Compound  Space group  System  Method  Remark  Magnetization M [μ_B/atom]  experimental value
ZnRhF6  R-3  (10-10) surface, 7.2 Å film  PBEsol  -  0.12  -
VAlF5(001)  Immm  t_film = 11.3 Å  PBEsol+U  -  0.43  -
K3NiO2  P42/mnm  (100) surface, 6.0 Å film  r2SCAN+rVV10  -  0.17  -
LuMn2Ge2(100)  I4/mmm  t_film = 3.8 Å  PBEsol+SOC  -  1.12  -
Re8CrFeSi6  I-42m  -  PBEsol  -  0.14  -
rutile vanadium dioxide(100)  P42/mnm  t_film = 11.3 Å  PBEsol+U  -  0.33  -
Fe2PtCo5Ni  Cm  -  PBEsol  -  1.60  -
Ir2Co3Ag(11-20)  P3m1  t_film = 4.0 Å  HSE06  -  1.23  -
RbGdO2(11-20)  R-3m  t_film = 5.3 Å  LDA  -  1.75  -
NiCO5  P1  two-dimensional (2D) nanosheet, 1L  LDA+U  doubtful: the run may have ended in a false, metastable or unconverged electronic or spin state  0.29  -
V4SbSe8(001)  F-43m  t_film = 15.3 Å  optPBE-vdW  -  0.56  -
CrMn2Ga(110)  P4/mmm  t_film = 8.0 Å  r2SCAN  doubtful  2.01  -
CeGa2  P6/mmm  -  OFR2  -  0.29  saturation moment per atom = 0.4667 μB
gadolinium tritelluride  Cmcm  two-dimensional (2D) nanosheet, 1L  r2SCAN+D3(BJ)  -  1.75  -
KTbS2  R-3m  -  PBEsol+SOC  -  1.48  -
CeCoGe(100)  P4/nmm  t_film = 4.1 Å  r2SCAN  -  0.20  -
UMn4P2(100)  P42/mnm  t_film = 3.5 Å  r2SCAN  -  2.69  -
FeCo2Pt  I-4m2  (100) surface, 7.2 Å film  r2SCAN  -  1.84  -
Fe5Pt4Pd(110)  P2/m  t_film = 4.6 Å  PBEsol  -  1.70  -
MnCu3Al6(11-20)  P3m1  t_film = 4.1 Å  PBEsol  -  0.36  -
RhAg2F8(100)  C2/m  t_film = 14.5 Å  PBEsol  -  0.15  -
Ti4NbGa3(100)  I4/mcm  t_film = 10.1 Å  HSE06  -  0.52  -
Ti2Co7(001)  Fmmm  t_film = 11.6 Å  r2SCAN  doubtful  1.04  -
perovskite InCrO3(100)  -  t_film = 8.0 Å  HSE06  not the ground state  0.60  -